| Crystal | Space group | Case | Functional | Atomic volume [Å³ per atom] | experimental value |
|---|---|---|---|---|---|
| ordered Hg0.45Cd0.45Zn0.1Te0.2S0.8 | P2, No. 3 | - | r2SCAN+rVV10 | 26.2 | - |
| Er2Mg11Si (erbium magnesium silicide) | P4/nmm, No. 129 | - | DFT-r2SCAN | 22.9 | - |
| OsSiTe | Pmn21, No. 31 | - | r2SCAN+rVV10 | 18.7 | - |
| KSc4GeAs2Te2 | R-3m, No. 166 | - | DFT-r2SCAN | 24.8 | - |
| GaHfV2N2 (gallium hafnium vanadium nitride) | P63/mmc, No. 194 | - | DFT-r2SCAN | 12.2 | - |
| body-centered cubic francium | - | non-spin-polarized | r2SCAN+rVV10 | 112.8 | - |
| monoclinic niobyl phosphate | P21/c, No. 14 | - | DFT-HSE06 | 14.4 | volume = 14.10 Å³/atom (diffraction) |
| CuNbSe2 (copper niobium selenide) | Pbca, No. 61 | - | r2SCAN+rVV10 | 18.5 | - |